Formula & Symmetry & System & Method & Theoretical band gap [eV] & measured \\
\hline
MgGe$_{2}$ZrO$_{5}$ & #156 & - & rVV10 & 0.86 & - \\
tetragonal Ruddlesden-Popper Sr$_{3}$Hf$_{2}$O$_{7}$ & - & +1.6% biaxial strain in the (001) plane & r2SCAN & 4.11 & - \\
B20 manganese monosilicide & - & +1.2% uniaxial strain along [110] & LDA & 0.00 & unstrained MnSi (P213): band gap = 0 eV (a metal, no gap) \\
YInAl$_{2}$N$_{4}$ & #47 & - & AM05 & 0.94 & - \\
ScGe$_{2}$SbTe$_{5}$ & #156 & -1% biaxial strain in the (0001) plane & rev-vdW-DF2 & 0.39 & - \\
MgZnO$_{2}$ & #156 & +1.6% uniaxial strain along [0001] & r2SCAN+rVV10 & 2.12 & MgZnO2 (alloy, P63mc): band gap = 4.5 eV (film) \\
BST50 & #99 & +1.2% uniaxial strain along [100] & PBE0 & 4.00 & BaSrTi2O6 (alloy, Pm-3m): band gap = 3.46 eV (film, optical absorption edge) \\
PdRu & #123 & on the lattice of NiRu & r2SCAN & 0.00 & - \\
In$_{2}$GaAs$_{3}$ & #119 & on the lattice of In2GaP3 & PBEsol+D3 & 0.57 & - \\
In$_{5}$GaN$_{6}$ & #156 & -2% uniaxial strain along [11-20] & HSE06 & 0.80 & - \\
InAl$_{3}$N$_{4}$ & #156 & - & HSE06@PBE & 2.58 & - \\
GaAl$_{3}$N$_{4}$ & #9 & - & HSE06 & 4.93 & GaAl3N4 (alloy, P63mc): band gap = 5.2 eV (film, doped, 295 K, photoluminescence) \\
ScTlS$_{2}$ & #194 & +2% biaxial strain in the (10-10) plane, other dimensions held & r2SCAN & 1.17 & unstrained ScTlS2 (P63/mmc): band gap = 1.51 eV (optical) \\
magnesium silicon arsenide & #33 & - & PBEsol+D3(BJ) & 1.34 & MgSiAs2 (I-42d): optical gap = 1.83 eV (at an unstated temperature) \\
indium monosulfide & #12 & +3% biaxial strain in the (010) plane & HSE06 & 1.21 & unstrained InS (β, orthorhombic, Pnnm): band gap = 2.07 eV (indirect) \\
GeSiO$_{4}$ & #65 & +2.4% biaxial strain in the (001) plane & HSE06@PBE & 4.74 & - \\